crystal, space group, system, functional, remark, result, measured
La2PtSe, "R-3m, rhombohedral", -, PET-OMat-S (machine-learned potential), -, shear modulus (VRH average) 20.48 GPa; Young's modulus (Voigt–Reuss–Hill average) 55.18 GPa; c11 84.71 GPa; c12 43.34 GPa; c13 46.71 GPa; c33 101.2 GPa, -
Ca3Ta2O8, "R-3m, rhombohedral", -, PBEsol, -, maximum zone-centre phonon frequency ω_max of the modelled cell 910.0 cm⁻¹, -
Li2MgGeS2Se2, C2, -, HSE06, doubtful: it includes the strain energy of another functional's geometry, formation energy per atom -1.08 eV per atom, -
Rh2CdCu3, Cmmm, on the lattice of Rh2CdZn3, r²SCAN, -, average nearest-neighbor distance 2.627 Å; average Cu-site bond length (12 nearest neighbors) 2.745 Å, -
AuCu2In, "I-4m2, tetragonal", -, PBEsol, -, lowest optical-branch frequency at the BZ center (negative for an imaginary mode) 85.61 cm⁻¹, -
IF5, "Cmc21, orthorhombic", -, LDA, without LO-TO splitting, ω_max(Γ) 654 cm⁻¹, -
Cd2NH, "R-3m, rhombohedral", -, PBEsol, -, V/N 13.1 Å3/atom, -
monoclinic LiMnO2, -, -, MS-PBEl, not the ground state, largest on-site spin moment 3.657 Bohr magnetons, "LiMnO2 (Pmmn): ordered moment = 3.69 μB (for Mn, 11 K, neutron powder diffraction)"
TiAu2Ga, "Fm-3m, cubic", -, PET-OMAD-S (machine-learned potential), without LO-TO splitting, ω_max(Γ) 166 cm⁻¹, -
FeRu3Al4, "P4/mmm, tetragonal", -, r²SCAN, -, density of states within about 0.2 eV of the Fermi energy 0.528 states/eV per atom; spin polarisation near the Fermi level -9.57 %; largest on-site spin moment 2.407 Bohr magnetons, -
ordered Cd0.6Hg0.4S0.8Te0.2, "Imm2, orthorhombic", "(100) biaxial strain, ε = -3%", HISS+SOC, -, calculated band gap 1.00 eV, -
Sr3AsP, "Pmmn, orthorhombic", -, PBEsol, doubtful, mean clamped-ion dielectric constant 8.695; polarization-averaged long-wavelength refractive index 2.949, -
ordered MgS0.2Te0.8, "R3m, rhombohedral", -, r²SCAN, without LO-TO splitting, ω_max(Γ) 367 cm⁻¹, -
Ta2CdC, "P63/mmc, hexagonal", -, r²SCAN, -, density of states within about 0.2 eV of the Fermi energy 0.278 states/eV per atom, -
L21 MnNi2Al, -, -, vdW-DF2, -, V/N 12.8 Å3/atom, -
Ta5Ti3C4, "Cm, monoclinic", -, optB88-vdW, doubtful: it includes the strain energy of another functional's geometry, formation energy per atom -0.66 eV per atom, -
MoZn3, "Pmm2, orthorhombic", cell parameters taken from MoPd3, PBEsol+DMFT, -, largest local d moment surviving at long times in the paramagnet 0.158 Bohr magnetons; max. d-shell μ_inst 1.765 Bohr magnetons; QP mass enhancement 1.135, -
Cs2AuCdI, "P4/nmm, tetragonal", under 4 GPa, HSE06, -, calculated band gap 0.00 eV, -
NbPt2Al, "P4/mmm, tetragonal", -, PBEsol, -, Debye temperature from elastic wave velocities 326.3 K, -
Cd2OS, "P3m1, trigonal", under 2 GPa, r²SCAN, without LO-TO splitting, ω_max(Γ) 432 cm⁻¹, -
ordered Zr0.5Hf0.5NbN2, "P3m1, trigonal", -, PBEsol, -, c33 573.2 GPa; c44 144.0 GPa; Poisson's ratio (Voigt–Reuss–Hill average) 0.264; longitudinal acoustic velocity (polycrystalline average) 7.391 km/s; aggregate shear-wave velocity VS 4.182 km/s; Debye temperature from elastic wave velocities 622.9 K, -
Hf2SnSTe4Se, "P1, triclinic", -, N12-SX, -, calculated band gap 0.00 eV, -
YSc2Cu3O6, C2/m, -, AM05, -, V/N 13.5 Å3/atom, -
PbSi4C4Sn, P3m1, -, PBEsol, -, density of states within about 0.2 eV of the Fermi energy 0.170 states/eV per atom, -